DFT results

When Ca2Mg3Zn3Ge3 (P-62m) is calculated with r2SCAN, the volume per atom is 20 A^3/atom.
We ran r2SCAN+rVV10 on YH$_2$BO$_4$ (Fdd2, No. 43) and found that its net magnetization is 0.0 Bohr magnetons per atom.
We ran r2SCAN+rVV10 on Cs$_2$PdSe$_4$ (Ibam, No. 72) and found that its volumetric mass density is 4.77 g/cm^3 and its cohesive energy per atom is 3.20 eV atom⁻¹.
When orthorhombic MnCoSi is calculated with r2SCAN, the highest magnetic moment on any atom is 3.36 Bohr magnetons, the saturation magnetization is 1.28 T, the absolute DOS spin polarization at E$_F$ is 1 % and the energy by which FM order is favored over the best competing order is 77 meV per magnetic atom. In experiments on MnCoSi (Pnma), the ordered moment is 2.6 μB (for Mn, 4.2 K, neutron diffraction).
When K$_2$Cu(SO$_4$)$_2$·2H$_2$O (P2$_1$/c, No. 14) is calculated with r2SCAN+rVV10, the volume per atom is 11 A^3/atom.
When KNp$_2$O$_6$ (P4/mmm, No. 123) is calculated with r2SCAN, the volumetric mass density is 6.86 g/cm^3, the energy above the convex hull of competing phases is 99 meV atom⁻¹, the cohesive energy per atom is 5.92 eV atom⁻¹ and the density of states at the Fermi level is 0.35 per eV per atom.
When Ra$_2$LaOsO$_6$ (Fm$\bar{3}$m, No. 225) is calculated with HSE06, the net magnetization is 0.0 Bohr magnetons per atom.
We ran PBE on OsPTe (P21/c) (no spin) and found that its E$_{form}$ is -0.4 eV atom⁻¹.
When LuY$_3$O$_6$ (R$\bar{3}$, No. 148) is calculated with TASK, the theoretical difference between the minimum direct gap and the fundamental gap with the TASK functional is 0.00 eV.
We ran r2SCAN+D4 on (PHICl)(PHI$_2$) (P1, No. 1) and found that its volumetric mass density is 3.57 g/cm^3.
We ran PBE on K$_2$HfTe$_3$ (Cmc2$_1$, No. 36) and found that its E$_{form}$ is -1.0 eV atom⁻¹.
We ran r2SCAN on Cr$_2$MnN (C222$_1$, No. 20) (spin-paired calculation) and found that its modulus of rigidity is 142 GPa and its modulus of elasticity is 368 GPa.
We ran PBE on LuB$_2$C (Pbam, No. 55) and found that its volume per atom is 10 A^3/atom.
We ran r2SCAN on Hf$_2$Fe$_{17}$ (R$\bar{3}$m, No. 166) and found that its volumetric mass density is 8.76 g/cm^3, its energy above the convex hull of competing phases is 79 meV atom⁻¹, its cohesive energy per atom is 4.85 eV atom⁻¹ and its density of states at the Fermi level is 0.56 per eV per atom.
We ran PBE on MnF$_3$ (Pm$\bar{3}$m, No. 221) and found that its net magnetization is 1.0 Bohr magnetons per atom.
We ran PBE on Tm$_4$Nb$_2$O$_{11}$ (P1, No. 1) (remark: 4f levels left out) and found that its theoretical direct band gap is 3.22 eV.
When Ca$_3$C$_4$N$_2$ (P1, No. 1) is calculated with r2SCAN, the E$_{form}$ is -0.5 eV atom⁻¹.
We ran r2SCAN on ZrCoRuAl (I$\bar{4}$m2, No. 119) and found that its volumetric mass density is 7.88 g/cm^3, its energy above the convex hull of competing phases is 22 meV atom⁻¹, its cohesive energy per atom is 5.69 eV atom⁻¹ and its density of states at the Fermi level is 0.28 per eV per atom.
When Cs3MnO2(SeO3) (P-1) is calculated with r2SCAN+U, the net magnetization is 0.0 Bohr magnetons per atom.
When Cs3Bi (Fm-3m) (start: HSE06) is calculated with G0W0 from HSE06, the lowest direct HSE06+G0W0 bandgap is 1.83 eV and the difference between the lowest direct and fundamental band gaps (E$_{dir}$ − E$_g$) from G₀W₀ on top of HSE06 is 0.41 eV.
We ran r2SCAN+rVV10 on Mg5O3(TeO3)2 (R32) and found that its bulk modulus B is 50 GPa.
When NaMgAlI$_6$ (P$\bar{1}$, No. 2) is calculated with diffusion Monte Carlo on cohesion (with LDA's fixed nodes), the atomisation energy per atom calculated with diffusion QMC is 2.66 eV atom⁻¹.
We ran r2SCAN on CaMg$_2$Pt (Pnma, No. 62) and found that its volumetric mass density is 5.29 g/cm^3, its energy above the convex hull of competing phases is -13 meV atom⁻¹, its cohesive energy per atom is 3.48 eV atom⁻¹ and its density of states at the Fermi level is 0.52 per eV per atom.
We ran a fit to the RPA's screening (on r2SCAN's bands) on ZnTe (F-43m) and found that its inverse screening radius is 1.17 Å⁻¹.